Computed values

Measurements on SnTiO3 (R-3) find a highest zone-centre phonon of 706 cm⁻¹ (powder, 300 K, Raman). Calculations on SnTiO3 (Imma) with MACE-MPA-0 (machine-learned potential) (remark: without LO-TO splitting) yield a top optical phonon of 726 cm-1.
Calculations on HfMoS$_4$ (P$\bar{4}$m2, no. 115) with PET-OMat-S (machine-learned potential) yield a volume of 19.0 Å³/atom.
With WC, we obtain for TiNbCl$_6$ (Fm$\bar{3}$m, no. 225) (at 2 GPa) a density of states within about 0.2 eV of the Fermi level of 0.568 states/eV per atom.
As measured, LaFeO3 (Pnma) at ambient pressure has a volume of 12.14 Å³/atom (275 K, diffraction). With MACE-MPA-0 (machine-learned potential), we obtain for lanthanum iron oxide (Pm$\bar{3}$m, no. 221) (at 3 GPa) a volume of 12.1 Å³/atom.
With GGA-PBE, we obtain for Ba$_4$ZrO$_6$ (R$\bar{3}$c, no. 167) a calculated smallest direct gap of 3.117 eV.
Calculations on titanium orthosilicate (P$\bar{6}$m2, no. 187) with r²SCAN yield a density of 1.890 g/cm³, a mean distance to the nearest neighbour of 1.661 Å, a lattice constant a of 5.592 Å, a lattice constant c of 9.081 Å and a mean distance from the Ti site to its 4 nearest neighbours of 1.803 Å.
With GGA-PBEsol, we obtain for Ga$_4$Sb$_3$As (P$\bar{4}$3m, no. 215) (remark: doubtful) a density of states within about 0.2 eV of the Fermi level of 0.042 states/eV per atom.
Experiment gives Mn (I-43m) an ordered moment of 0.6 μB (for Mn). Calculations on elemental manganese (Fmmm, no. 69) with LAK yield a density of states within about 0.4 eV of the Fermi level of 1.070 states/eV per atom and a largest spin moment on one atom of 3.051 μB.
Calculations on MnFe$_2$Co (Pmmm, no. 47) with GGA-PBEsol yield a net moment of 2.01 μB/atom.
Calculations on Hf$_3$CN$_2$ (P$\bar{3}$m1, no. 164) with GGA-PBE yield a density of states within about 0.2 eV of the Fermi level of 0.263 states/eV per atom, a Drude plasma energy (mean over directions) of 7.480 eV, a Drude plasma energy (in the basal plane) of 7.544 eV, a Drude plasma energy (along c) of 7.352 eV, a resistivity times mean free path, ρλ (mean over directions) of 8.592 10⁻¹⁶ Ω m² and a resistivity times mean free path, ρλ (in the basal plane) of 8.446 10⁻¹⁶ Ω m².
Calculations on HfWO$_4$ (Pc, no. 7) with PET-OMat-S (machine-learned potential) yield a lowest optical phonon at the zone centre (negative if imaginary) of 104.0 cm⁻¹.
With GGA-PBE, we obtain for Zr$_{10}$Cr$_3$Ge (Ama2, no. 40) a volume of 20.6 Å³/atom.
Calculations on InGa$_2$As$_2$Sb (P3m1, no. 156) (+1.2% uniaxial strain along [1-100]) with GGA-PBEsol yield a lattice constant a of 4.235 Å, a lattice constant c of 10.39 Å, a density of 5.457 g/cm³, a mean distance to the nearest neighbour of 2.544 Å, a shortest distance from Ga to its first shell of neighbours of 2.467 Å and a longest distance from Ga to its first shell of neighbours of 2.645 Å.
With GGA-PBE, we obtain for Cs$_2$Mg$_2$SbBi (P4mm, no. 99) a volume of 38.7 Å³/atom.
Calculations on MoReSSe3 (P3m1) with LDA yield an energy of formation of -0.50 eV/atom.
Calculations on HgCd$_3$S$_3$Se (P3m1, no. 156) with LDA (VWN) (remark: doubtful: the gap is so narrow that the bands may be inverted) yield a hole mass (harmonic mean over directions) of 0.104 m_e.
With EAM (force field), we obtain for Fe$_4$Co$_3$Ni (P4/mmm, no. 123) a volume of 11.4 Å³/atom.
Calculations on Hf3Ti2Ga3 (P63/mcm) (+1.6% biaxial strain in the (0001) plane, other dimensions held) with r²SCAN (remark: doubtful) yield a density of states within about 0.4 eV of the Fermi level of 0.666 states/eV per atom and a spin polarisation near the Fermi level of -9.45 %.
Calculations on BiAlO$_3$ (R3m, no. 160) with GGA-PBE yield a volume of 11.5 Å³/atom.
With SevenNet-l3i5+D3(BJ) (machine-learned potential), we obtain for In$_4$TeSe$_2$S (P3m1, no. 156) (-1.2% uniaxial strain along [1-100]) a volume of 30.3 Å³/atom.
With PBE+D3(BJ), we obtain for Bi$_2$Pd (I4/mmm, no. 139) (-1.2% uniaxial strain along [110]) a lowest optical phonon at the zone centre (negative if imaginary) of 41.24 cm⁻¹.
Experiment gives ZrF4 (C2/c) at ambient pressure a density of 4.5 g/cm³. Calculations on zirconium(IV) fluoride (Ccce, no. 68) (at 6 GPa) with r2SCAN+D3(BJ) yield a density of 5.038 g/cm³, a mean distance to the nearest neighbour of 2.087 Å and a mean distance from the F site to its first shell of neighbours of 2.098 Å.
With LDA, we obtain for InGaSb2 (C222) a density of states within about 0.4 eV of the Fermi level of 0.401 states/eV per atom.
Calculations on TiSiN2O (P21) (+1.5% biaxial strain in the (001) plane) with r²SCAN yield an energy relative to the unstrained cell of 3.325 meV/atom and a mean in-plane stress, positive in tension of 2.752 GPa.